| Compound | Space group | Method | Result | experimental value |
|---|---|---|---|---|
| yttrium monotelluride | P4/nmm | DFT-PBEsol | atomic volume 28 Å³ per atom | YTe (Fm-3m): volume 28.57 Å³/atom (diffraction) |
| InAl3BSb5 | R3m | DFT-PBEsol | electronic DOS in a window of about ±0.2 eV centered on the Fermi energy 0.049 states/eV per atom | - |